crystal & symmetry & system & experiment & theory & result \\
\hline
CoF$_{6}$Ni$_{2}$ & No. 136 & - & - & r2SCAN+U & largest altermagnetic band splitting 0.19 eV; average altermagnetic (AM) splitting of opposite-spin bands 0.040 eV; altermagnetic (AM) stabilisation energy ΔE = min(E$_{non}$-AM) − min(E$_{AM}$) 4.2 meV per magnetic atom \\
Ag5Fe3Al2Se10 & Pm & - & - & r2SCAN & maximum local magnetic moment 3.49 Bohr magnetons; spontaneous magnetization 0.00 T; FM stabilisation energy against the most favourable competing order -369 meV per magnetic atom \\
AsB$_{2}$NaO$_{6}$ & No. 96 & - & - & r2SCAN & magnetic moment 0.0 μ_B/atom \\
cesium tetrafluoroarsenate(III) (CsAsF$_{4}$) & No. 4 & - & - & PBE & ΔE$_{f}$ -2.4 eV per atom \\
Ag$_{4}$Ca$_{4}$Cd & No. 139 & - & - & r2SCAN & theoretical E$_{gap}$ 0.0 eV \\
bismuth oxide (Bi$_{2}$O$_{3}$) & No. 15 & - & Bi2O3 (P-421c): volume = 16.91 Å³/atom (diffraction) & r2SCAN & average volume per atom 17 A^3/atom \\
LuNi$_{5}$ & No. 191 & - & - & r2SCAN & ΔE$_{f}$ -0.3 eV per atom \\
AlCsF$_{6}$Mn & No. 74 & - & - & r2SCAN+U & ΔE$_{f}$ -3.5 eV per atom \\
Ir$_{3}$KTe$_{6}$ & No. 148 & spin polarisation off & - & r2SCAN+rVV10 & average volume per atom 32 A^3/atom \\
Ag3VS4 & P42/n & - & - & r2SCAN+rVV10 & average volume per atom 22 A^3/atom \\
Cd$_{2}$La & No. 191 & - & - & r2SCAN & shear modulus 24 GPa; tensile modulus 63 GPa \\
Co2Ga & P63/mmc & - & - & PBE & maximum local magnetic moment 1.41 Bohr magnetons; spontaneous magnetization 0.67 T; absolute value of the spin polarization at E$_{F}$ 76 %; FM stabilisation energy against the most favourable competing order 12 meV per magnetic atom \\